PtCu4Al2 in R3m by DFT-PBEsol → cell volume per atom 13.2 Å³ per atom
ZrCd in P4/nmm by DFT-PBEsol → mass per unit volume 8.006 g/cm³, average nearest-neighbor distance 3.056 angstrom, lattice parameter a 3.104 angstrom, cell length c 8.769 angstrom, average distance from the Cd site to its 14 nearest neighbors 3.258 angstrom; vs measured: a = 3.124, c = 8.75 Å (B11)
Li3Pb in Fm-3m by DFT-PBEsol → lattice parameter a 6.633 angstrom, mass per unit volume 5.190 g/cm³, average nearest-neighbor distance 2.872 angstrom; vs measured: a = 6.687 Å (β-Li3Bi type, X-ray diffraction), density = 5.06 g/cm³ (β-Li3Bi type, X-ray density, X-ray diffraction)
rock-salt ScN in Fm-3m, +2% uniaxial strain along [001] by DFT-PBE → strain energy Es 4.339 meV per atom, σ_uniaxial (tensile > 0) 6.202 GPa
Zr2VRu3Si3 in Amm2 by RPBE → density of states within about 0.2 eV of the Fermi energy 0.617 states/eV per atom, spin polarization near EF 24.55 %, largest single-site spin moment (m_max) 1.093 μ_B
α-cobalt sulphate, at 3 GPa by DFT-r2SCAN → calculated bandgap 1.52 eV
CeCu2SiGe in I4mm, +1.6% biaxial strain in the (100) plane by DFT (LDA) → magnetization M 0.09 Bohr magnetons per atom
MgCdZn2Si2O8 in C2, -0.5% biaxial strain in the (010) plane by PBE0@PBE → calculated bandgap 5.16 eV
HfPtSiP in P4/nmm by DFT-PBEsol → cell volume per atom 15.6 Å³ per atom
HfZrTi2N4 in Pmmm, +1.6% biaxial strain in the (010) plane by DFT-PBE → maximum first-shell bond length around nitrogen 2.288 angstrom, strain perpendicular to the (010) plane -0.592 %
LaLuAl2O6 in P4/mmm by DFT-PBE (remark: doubtful) → direction-averaged hole mass mh (harmonic mean) 0.881 m_0
WFe2 Laves phase by rSCAN → calculated bandgap 0.00 eV
ordered WS1.5Se0.5 in P2/m by DFT (LDA) (remark: doubtful: it includes the strain energy of another functional's geometry) → E − E(Pmm2 ordering) -2.043 meV per atom
ordered FeSe0.5Te0.5 in Pmmn, -2.4% uniaxial strain along [001] by SevenNet-0 (machine-learned potential) (remark: doubtful: it relaxed to a cell whose proportions differ from the given one's by over 8%) → strain energy Es 1.066 meV per atom, σ_uniaxial (tensile > 0) -0.885 GPa
InSbSeTe2 in R3m by PBE+D3(BJ) (remark: without LO-TO splitting) → highest-frequency Γ mode without LO–TO splitting 177 cm^-1
NaNiF3 in Cmcm by DFT-PBEsol → magnetization M 0.40 Bohr magnetons per atom; vs measured: NaNiF3 (phase not stated): saturation moment per atom = 0.0118 μB (in a saturating field, 77 K, weak ferromagnetic moment of canted antiferromagnet)
Cd in Fm-3m by DFT-PBE → density of states within about 0.2 eV of the Fermi energy 0.374 states/eV per atom, elastic modulus C11 65.49 GPa, elastic modulus C12 33.93 GPa, elastic modulus C44 -2.29 GPa
Cd2Zn2S3Se in P3m1 by DFT-r2SCAN → Voigt–Reuss–Hill shear modulus 22.70 GPa, Young's modulus (Voigt–Reuss–Hill average) 60.86 GPa, elastic modulus C11 90.52 GPa, elastic modulus C12 47.91 GPa, elastic modulus C13 43.54 GPa
Fe2GeO in Cmmm by DFT-PBEsol → magnetization M 1.23 Bohr magnetons per atom
ordered Mg0.5Zn0.5O in Cm by PW91 → electron effective mass m* 0.26 m_0
LuMn4Cu3O12 in Im-3 by PBE+U → largest single-site spin moment (m_max) 3.690 μ_B
KNa2AuO2 in I4mm by PBE+D3(BJ) → cell volume per atom 18.3 Å³ per atom; vs measured: KNa2AuO2 (Pnnm): volume = 18.71 Å³/atom (diffraction)
ordered GaP0.5As0.5 in Pm, Pm order with 44% unlike pairs by SevenNet-l3i5 (machine-learned potential) → cell volume per atom 22.1 Å³ per atom
ordered Si0.5Ge2.5N4 in Pm, -2% biaxial strain in the (010) plane by DFT-PBEsol → maximum first-shell bond length around silicon 1.775 angstrom, strain perpendicular to the (010) plane 0.994 %